Crystal; Space group; Case; Method; Remark; Result; observed
MgZn2O3; P3m1; at 6 GPa; GW (G0W0 from PBE); -; calculated band gap 2.8 eV; MgZn2O3 (alloy, P63mc): band gap 3.99 eV (film, optical transmission)
MgZnAs2O7; C2/m; 67% unlike-species pairs, C2 ordering; PBEsol; -; harmonic average of the effective mass of holes over crystal directions 2.622 m0; -
PtTe2; -; isolated sheet; PBE; -; ionization potential (IP) 4.8 eV; -
ScAl3O6; R3; -0.5% biaxial strain in the (0001) plane; rSCAN; -; me* 2.62 m0; -
In2TeSe; R3m; at 4 GPa; r2SCAN+D3(BJ); -; cell volume per atom 29 Å³/atom; -
Sr3BPO3; P63/mmc; -; PBEsol; -; cell volume per atom 19 Å³/atom; volume 19.02 Å³/atom (diffraction)
SnS; -; sheet; r2SCAN; doubtful: it relaxed to a cell whose proportions differ from the given one's by over 8%; conduction band minimum below the vacuum level 3.1 eV; -
NbWCr2N2; P4/nmm; -; PBEsol; -; density of electronic states g(E) within roughly 0.4 eV on either side of the Fermi level 0.429 states/eV per atom; -
CuZnH2; P4/mmm; -; LDA; -; calculated band gap 0.0 eV; -
Li2CdSnS4; Pmn21; +3% biaxial strain in (010), no Poisson relaxation; r2SCAN; -; calculated band gap 2.3 eV; unstrained Li2CdSnS4 (orthorhombic, Pmn21): band gap 3.26 eV
LaOI; P4/nmm; -; PBE+D3(BJ); -; "lowest optical phonon frequency at Γ (imaginary shown as negative) 64.70 1/cm; ⟨ε∞⟩ 5.024; orientationally averaged refractive index in the long-wavelength limit 2.241; birefringence (ne − no) -0.126"; -
Mn2Sn2Ge; Cmce; -; PBE; -; enthalpy of formation 0.1 eV atom⁻¹; -
LaAgPbSb; P4/nmm; +4.5% (110) biaxial strain; PBE; -; strain perpendicular to the (110) plane -3.194 %; -
mixed-valence perovskite CsAuCl3; -; uniaxial strain ε = +1.6% along [001]; PBEsol; doubtful; "⟨ε∞⟩ 12.17; orientationally averaged refractive index in the long-wavelength limit 3.488"; -
CsCl-type LiAg; Pm-3m; -; r2SCAN+rVV10; doubtful; Fermi velocity averaged over the Fermi surface 9.404 10⁵ m/s; -
Ba2CaWO6; I4/m; -; LDA; -; cell volume per atom 14 Å³/atom; volume 14.76 Å³/atom (diffraction)
rhombohedral AgBiSe2; -; -; vdW-DF-cx; -; cell volume per atom 25 Å³/atom; volume 24.77 Å³/atom (diffraction)
Ge3Si3N8; C2; uniaxial strain ε = -1.2% along [001]; HSE06@PBE; -; calculated minimum vertical band gap 4.814 eV; -
Sr6FeNi3O12; R32; -; PBE+U; -; max. atomic spin moment ms 4.230 Bohr magnetons; -
Cd3MgS2Se2; P3m1; -; HSE06; -; calculated minimum vertical band gap 2.020 eV; -
InPS3; Immm; -; rev-vdW-DF2; doubtful: it includes the strain energy of another functional's geometry; enthalpy of formation -0.3 eV atom⁻¹; -
AlN; -; uniaxial strain ε = -1% along [0001]; PET-OMat-S (machine-learned potential); -; cell volume per atom 11 Å³/atom; unstrained AlN (P63mc): volume 10.43 Å³/atom (diffraction)
Ca6ZnCoTi2O12; R32; -; rigid-ion Morse (force field); -; c44 54.30 GPa; -
Ni4InGe; P-6m2; -; PBE; -; density of electronic states g(E) within roughly 0.2 eV on either side of the Fermi level 0.624 states/eV per atom; -